PBE+D3(BJ) run on NiBNBi in P4/nmm, atomically thin sheet, 2-layer-thick film finished: average nearest-neighbor distance ⟨dNN⟩ = 1.886 Å, thickness d from the bottommost to the topmost atom = 13.02 Å, average interlayer spacing = 7.864 Å
HSE06 run on Mg₃P₂ in P3̄m1, (101̄1) slab, 12.5 Å thin film finished: electron affinity (EA) = 3.89 eV
r²SCAN run on FeGa in Pm3̄m, lithium substituting for gallium, 1/16 substitution finished: length of lattice vector a = 2.953 Å, ⟨dNN⟩ (dopant site, 8-fold coordination) = 2.667 Å, relative change in mean atomic volume = 1.708 %
PBEsol run on monoclinic GaAlO₃, (001) slab, 22.2 Å thin film finished: electron affinity (EA) = 4.76 eV
LDA run on C11b Cr2Al in I4/mmm, (110) surface, 8.4 Å film (remark: doubtful) finished: workfunction = 5.09 eV
r²SCAN run on Ga₃AlO₆ in R3, neutral missing aluminum atom, 40-atom supercell, elemental reference states finished: formation energy E_f = 12.99 eV
revPBE run on w-BN in P6₃mc, (101̄0) slab, 11.1 Å thin film (remark: doubtful: it includes the strain energy of another functional's geometry) finished: specific surface energy = 1.81 J m⁻²
PBEsol run on KGeI₃ in R3m finished: ω_max(Γ) of the simulation cell = 165.5 cm^-1
PBEsol run on YPbPS in P4/mmm, (110) slab, 5.7 Å thin film finished: specific surface energy = 0.51 J m⁻²
PBEsol run on SnO₂ in P3₂21, (0001) slab, 8.3 Å thin film finished: E_vac − E_VBM = 7.39 eV; vs measured: SnO2 (rutile, P42/mnm): ionisation energy = 8.5 eV
PBEsol run on α-Si₃N₄, germanium substituting for silicon (site 2 of 2), 1/12 substitution finished: theoretical largest gap near EF = 4.218 eV, theoretical gap between the highest occupied and lowest unoccupied levels = 4.218 eV; vs measured: undoped Si3N4 (P31c): optical gap = 5.6 eV (powder, diffuse reflectance edge)
r²SCAN run on Cs₂SnBrI₅ in I4mm, neutral antisite iodine on the tin sublattice, 36-atom supercell, elemental reference states finished: formation energy E_f = 3.67 eV
PBEsol run on Li₂AgNbS₄ in P4̄2m finished: theoretical largest gap near EF = 2.082 eV, theoretical gap between the highest occupied and lowest unoccupied levels = 2.082 eV
HSE06 run on ZrPtGe in F4̄3m finished: theoretical largest gap near EF = 1.628 eV, theoretical gap between the highest occupied and lowest unoccupied levels = 1.628 eV
PBE run on GeSi₃ in R3, bismuth substituting for germanium (site 2 of 3), 1/6 substitution (remark: doubtful: it includes the strain energy of another functional's geometry) finished: substitution energy E_sub = 1.48 eV
HSE06@PBE run on MgZnO₂ in P3m1, at a (0001) biaxial strain of -4.5% finished: theoretical largest gap near EF = 3.597 eV, theoretical gap between the highest occupied and lowest unoccupied levels = 3.597 eV; vs measured: Mg0.5Zn0.5O (alloy): band gap = 4.5 eV (film)
rev-vdW-DF2 run on Ti₂Te₂P in R3̄m, atomically thin sheet, 3-layer-thick film finished: workfunction = 5.14 eV
HSEsol run on Li2S in Immm, Bi substituting for S, under +3.6% of biaxial strain in the (110) plane, 1 in 8 finished: theoretical largest gap near EF = 1.622 eV, theoretical gap between the highest occupied and lowest unoccupied levels = 0.000 eV
PET-MAD-S 1.6 (machine-learned potential) run on InAlPAs in R3m, (11-20) surface, 6.2 Å film finished: specific surface energy = 0.74 J m⁻²
PBE run on β-Mg₂P₂O₇ in C2/m (remark: doubtful: it includes the strain energy of another functional's geometry) finished: heat of formation = -2.56 eV atom⁻¹
MACE-MPA-0+D3(BJ) (machine-learned potential) run on W₃MoS₈ in P6̄m2, antimony substituting for sulfur (site 2 of 4), 1/24 substitution finished: substitution energy E_sub = 2.56 eV
r²SCAN run on Pd₄GeSi in P6̄ finished: heat of formation = -0.62 eV atom⁻¹
PBEsol run on alpha-cristobalite SiO₂, boron substituting for silicon, 25% B doping (remark: doubtful) finished: c-axis lattice parameter = 6.568 Å
HSE06@PBE run on ZrSiC2 in P63mc, (11-20) surface, 8.2 Å film (remark: doubtful: the cells may differ in a second way, such as a distortion that only some of them made, so their differences needn't come from the stated change) finished: theoretical min. direct gap = 1.762 eV
SCAN run on Ge3Si3N8 in R3, neutral N vacancy (next to 3 Si), 28-atom cell finished: total spin magnetic moment of the cell = 1 μB, maximum site-projected spin moment = 0.106 μB
LDA run on SnSi₂C₃ in Imm2 finished: theoretical largest gap near EF = 1.085 eV, theoretical gap between the highest occupied and lowest unoccupied levels = 1.085 eV
PBEsol run on SnSiO₄ in Cmmm finished: theoretical min. direct gap = 2.069 eV
LDA run on Al₄PAs₃ in R3m, tin substituting for aluminum (site 1 of 4), biaxial ε∥ = +3% in (0001) ({111} in cubic indices), 1/16 substitution (remark: doubtful: it includes the strain energy of another functional's geometry) finished: substitution energy E_sub = 1.36 eV
PW91 run on YNi, film, in (001) orientation,, t ≈ 11 Å, outermost Ni atoms replaced with Al finished: mean density of states in a window of roughly ±0.2 eV centred on EF = 0.993 states/eV per atom
PBEsol run on RbKCu₂O₄ in Amm2, (010) slab, 7.0 Å thin film finished: E_vac − E_VBM = 3.78 eV
r2SCAN+rVV10 run on SnGe₄SeTe₄ in Cm, neutral antisite tin on the germanium sublattice (site 1 of 4), calculated in a cell of 30 atoms finished: mean radial shift ⟨Δr⟩ of the defect's first neighbours (negative if inward) = 0.083 Å, displacement d_max of the most displaced host atom = 0.117 Å
PBE run on InGaAsSb in P3m1, titanium substituting for indium (next to 1 As and 3 Sb), 1/8 substitution finished: length of lattice vector a = 4.349 Å, c-axis lattice parameter = 14.47 Å, ⟨dNN⟩ (dopant site, 4-fold coordination) = 2.643 Å, relative change in mean atomic volume = -0.958 %